palmierite-type strontium phosphate by B3LYP -> bulk modulus 84 GPa; vs experiment: bulk modulus 89.5 GPa (powder, room-temperature synchrotron XRD in multianvil press to 20 GPa)
alpha-quartz-type gallium arsenate in P3121 by revPBE+D3 -> bulk modulus 38 GPa